DFT results

| compound | symmetry | experimental value | theory | G (polycrystalline average) [GPa] | polycrystalline elastic modulus E [GPa] | ν$_{iso}$ | C$_{11}$ [GPa] | C$_{12}$ [GPa] | C$_{13}$ [GPa] |
|---|---|---|---|---|---|---|---|---|---|
| rutile tin dioxide | #136 | shear modulus 101.8 GPa (cassiterite (rutile structure), 298 K, isotropic average), Young's modulus 263 GPa (298 K), Poisson's ratio 0.29 (298 K), C11 261.7 GPa (single crystal), C12 177.2 GPa (single crystal), C13 155.5 GPa (cassiterite (rutile structure), 298 K) | MS2 | 90.5 | 234 | 0.291 | 230 | 154 | 136 |